[DFT (PBE)] HfPbBa2O6 (P4/mmm) (remark: without LO-TO splitting): maximum zone-center phonon frequency (no LO-TO splitting) = 699 cm-1
[DFT (PBEsol)] w-AlN, +1% equibiaxial strain in (0001) (remark: without LO-TO splitting): maximum zone-center phonon frequency (no LO-TO splitting) = 707 cm-1 [observed: AlN (F-43m): highest zone-centre phonon = 646 cm⁻¹ (film, infrared spectroscopic ellipsometry)]
[SevenNet-0 (machine-learned potential)] Al5NiCo4 (P4/m) (remark: without LO-TO splitting): maximum zone-center phonon frequency (no LO-TO splitting) = 336 cm-1
[DFT (r2SCAN)] Au2Th (P6/mmm), 1.5 GPa (remark: without LO-TO splitting): maximum zone-center phonon frequency (no LO-TO splitting) = 146 cm-1
[DFT (PBEsol)] InBP2 (P-4m2) (remark: without LO-TO splitting): maximum zone-center phonon frequency (no LO-TO splitting) = 639 cm-1
[DFT (PBEsol)] zincite (ZnO), +3% equibiaxial strain in (0001) (remark: without LO-TO splitting): maximum zone-center phonon frequency (no LO-TO splitting) = 505 cm-1 [observed: unstrained ZnO (P63mc): highest zone-centre phonon = 551.7 cm⁻¹ (single crystal, 10 K, inelastic neutron scattering)]
[MACE-MPA-0 (machine-learned potential)] CoCrRuSi (F-43m) (remark: without LO-TO splitting): maximum zone-center phonon frequency (no LO-TO splitting) = 277 cm-1
[DFT (PBEsol)] ZnCdO2 (P-4m2), -2.4% equibiaxial strain in (001) (remark: without LO-TO splitting): maximum zone-center phonon frequency (no LO-TO splitting) = 514 cm-1